Computed values

- Al2(CN2)3 (R-3c): HSE06+D3 calculated band gap 4.23 eV
- La2Bi4O9 (C2): DD-r²SCANH with spin-orbit coupling calculated band gap 2.94 eV
- K2MnF6 (P63mc): HSE calculated band gap 5.85 eV
- ZrSnO3 (R-3): G0W0 with spin-orbit coupling calculated band gap 3.87 eV
- Ba3Lu2O6 (I4/mmm): G0W0 with spin-orbit coupling calculated band gap 4.11 eV
- Li2ZnSnSe4 (I-4): HSE calculated band gap 2.56 eV; vs lab value: Li2ZnSnSe4 (Pc): band gap = 2.0 eV (powder, diffuse reflectance)
- tristrontium aluminate (I4/mmm): PBE0 calculated band gap 4.41 eV; vs lab value: Sr3Al2O6 (Pa-3): band gap = 6.3 eV
- Rb6MgCl8 (Fm-3m): HSE calculated band gap 5.81 eV